Simulation summary

When MoNb3 (Fm-3m, #225) is calculated with r2SCAN, the electron-phonon coupling constant λ is 0.838 and the electrons' mean free path at 300 K is 4.925 nm. When MoNb3 (alloy, Im-3m) is measured, the electron–phonon coupling constant is 0.573 (by McMillan's formula, McMillan formula).
We ran PBEsol on N2NbV (Imm2, #44) (remark: doubtful) and found that its electron-phonon coupling constant λ is 0.091 and its electrons' mean free path at 300 K is 20.35 nm.
We ran r2SCAN on CuRuScZr (F-43m, #216) (cell parameters taken from ScZrRuIr) and found that its electron-phonon coupling constant λ is 0.345 and its electrons' mean free path at 300 K is 6.249 nm.
When Rh3Sn (Pm-3m, #221) is calculated with r2SCAN, the electron-phonon coupling constant λ is 0.462 and the electrons' mean free path at 300 K is 4.454 nm.
We ran PBEsol on ordered Al0.5In0.5Sc (Cmcm, #63) (remark: doubtful: this method may have relaxed the cell to another structure than the given one) and found that its electron-phonon coupling constant λ is 0.214 and its electrons' mean free path at 300 K is 8.726 nm.
When MoWAl (Fmm2) is calculated with r2SCAN, the electron-phonon coupling constant λ is 1.002 and the electrons' mean free path at 300 K is 2.751 nm.
When GeHf2 (I4/mcm, #140) (uniaxial strain ε = +4.5% along [100]) is calculated with PBEsol, the electron-phonon coupling constant λ is 0.289 and the electrons' mean free path at 300 K is 8.499 nm.
We ran PBEsol on Au3Cd (Pm-3m, #221) and found that its electron-phonon coupling constant λ is 0.304 and its electrons' mean free path at 300 K is 16.03 nm.
When ScZr3 (Pmm2, #25) (cell parameters taken from YZr3) is calculated with r2SCAN, the electron-phonon coupling constant λ is 0.438 and the electrons' mean free path at 300 K is 3.596 nm.
We ran PBEsol on Ru3Ta (Pm-3m, #221) and found that its electron-phonon coupling constant λ is 0.704 and its electrons' mean free path at 300 K is 5.242 nm.
When B4Mo3Ti (Pmm2, #25) (cell parameters taken from TiNb3B4) is calculated with r2SCAN, the electron-phonon coupling constant λ is 0.514 and the electrons' mean free path at 300 K is 4.869 nm.
When CN3TiW3 (Pmm2, #25) is calculated with r2SCAN, the electron-phonon coupling constant λ is 0.342 and the electrons' mean free path at 300 K is 8.657 nm.
When Al3Ba2Sn (Pmm2, #25) (cell parameters taken from Ba2Ga3Sn) is calculated with PBEsol, the electron-phonon coupling constant λ is 0.790 and the electrons' mean free path at 300 K is 2.025 nm.
When Nb2B3 (Imm2) is calculated with r2SCAN, the electron-phonon coupling constant λ is 0.768 and the electrons' mean free path at 300 K is 2.940 nm.
When α′-Ag3In (Pm-3m, #221) is calculated with r2SCAN, the electron-phonon coupling constant λ is 0.361 and the electrons' mean free path at 300 K is 16.65 nm.
We ran r2SCAN on Ag3CuLa2 (Cm, #8) and found that its electron-phonon coupling constant λ is 0.619 and its electrons' mean free path at 300 K is 3.614 nm.
When Pt (Fm-3m, #225) is calculated with r2SCAN, the electron-phonon coupling constant λ is 0.677 and the electrons' mean free path at 300 K is 5.120 nm. In experiments on it, the electron–phonon coupling constant is 0.6 (empirical, from tunnelling, Tc and specific heat).
We ran PBEsol on AgAu2In (P4/mmm, #123) (remark: doubtful) and found that its electron-phonon coupling constant λ is 0.477.
When MoP2V (Pmc2_1, #26) ((2,2) superlattice) is calculated with PBEsol, the electron-phonon coupling constant λ is 0.250 and the electrons' mean free path at 300 K is 7.579 nm.
We ran r2SCAN on Mo2NbTi (F-43m, #216) and found that its electron-phonon coupling constant λ is 0.661 and its electrons' mean free path at 300 K is 4.333 nm.
We ran r2SCAN on Ag3Zn (Pmmm, #47) and found that its electron-phonon coupling constant λ is 0.287 and its electrons' mean free path at 300 K is 21.89 nm.
When AuBa4 (Pm-3m, #221) is calculated with PBEsol (remark: doubtful), the electron-phonon coupling constant λ is 0.133 and the electrons' mean free path at 300 K is 11.47 nm.
We ran PBEsol on Al2Si4Ta3 (C2, #5) (cell parameters taken from Mo3Al2Si4) and found that its electron-phonon coupling constant λ is 0.125 and its electrons' mean free path at 300 K is 30.82 nm.
We ran r2SCAN on AuPtTi6 (Pm-3, #200) (cell parameters taken from Ti6PtIn) and found that its electron-phonon coupling constant λ is 0.504 and its electrons' mean free path at 300 K is 2.473 nm.